DFT results

Within r2SCAN+D4, orthorhombic Fe4O5 (iron oxide) in No. 63 (remark: in its own antiferromagnetic order) is found to have a magnetic moment of 0.0 μB/atom.
joegoldsteinite (Cr2MnS4) was studied in PBE0, where its magnetic moment equals 1.6 μB/atom. Experiment gives Cr2MnS4 (Fd-3m) a net moment of 0.176 μB/atom (roughly, in a non-collinear structure of the Yafet–Kittel type, at 1.8 K, by SQUID magnetometry, on a single crystal).
β-FeB in Pnma was studied in DFT-LDA, where its magnetic moment equals 0.5 μB/atom. Experiment gives it a saturation moment per atom of 0.56 μB (FeB type, bulk magnetic measurements).
hexagonal YbAgGe (ytterbium silver germanide) in No. 189 was studied in vdW-DF3-opt2, where its magnetic moment equals 0.0 μB/atom.
alpha-Fe2O3 in R-3c was studied in DFT (PBE) (remark: in its own antiferromagnetic order), where its magnetic moment equals 0.0 μB/atom. In the lab, it shows a saturation moment per atom of 0.002 μB (α (hematite), in a saturating field, along perpendicular to [111], weak ferromagnetic moment of canted antiferromagnet).
hexagonal Er in No. 194 was studied in DFT-LDA (remark: 4f moments left out), where its magnetic moment equals 0.0 μB/atom. When it is measured, the saturation moment per atom is 9.1 μB (0 K).
monoclinic MnBiO3 in No. 15 was studied in vdW-DF2, where its magnetic moment equals 0.8 μB/atom. As measured, it has a saturation moment per atom of 0.72 μB (monoclinic distorted perovskite, ceramic, 5 K, magnetometry).
Within r2SCAN+D3, orthorhombic NiLiPO4 in No. 62 (remark: in its own antiferromagnetic order) is found to have a magnetic moment of 0.0 μB/atom.
orthoferrite SmFeO3 in Pnma was studied in r2SCAN+D3 (remark: in its own antiferromagnetic order; 4f moments left out), where its magnetic moment equals 0.0 μB/atom. Experiment gives it a saturation moment per atom of 0.0082 μB (orthoferrite, in a saturating field, weak ferromagnetic moment of canted antiferromagnet).
Within revTPSS, FeCaSi2O6 hedenbergite (remark: in its own antiferromagnetic order) is found to have a magnetic moment of 0.0 μB/atom.
Within optB86b-vdW, CuAl2-type NiZr2 is found to have a magnetic moment of 0.0 μB/atom.
Within optB86b-vdW, monoclinic MoF5 (molybdenum fluoride) in No. 12 is found to have a magnetic moment of 0.0 μB/atom.